Simulation summary

Formula; Symmetry; Case; measured; Theory; Remark; Result
TeCl4; I41/amd; -; TeCl4 (C2/c): volume 30.23 Å³/atom (diffraction); PET-MAD-S 1.6+D3(BJ) (machine-learned potential); -; mean atomic volume 29 Å³/atom
Fe2AgS4; Fd-3m; -; -; PBEsol; not the ground state; E_f -0.4 eV/atom
Cd2SiGeO6; R-3; R-3 order with 100% unlike pairs; -; MACE-MPA-0+D3(BJ) (machine-learned potential); -; "polycrystalline shear wave velocity 2.991 km s⁻¹; elastic Debye temperature θD 449.4 K"
CdV2O6; Amm2; -; -; r2SCAN; -; E_f -2.2 eV/atom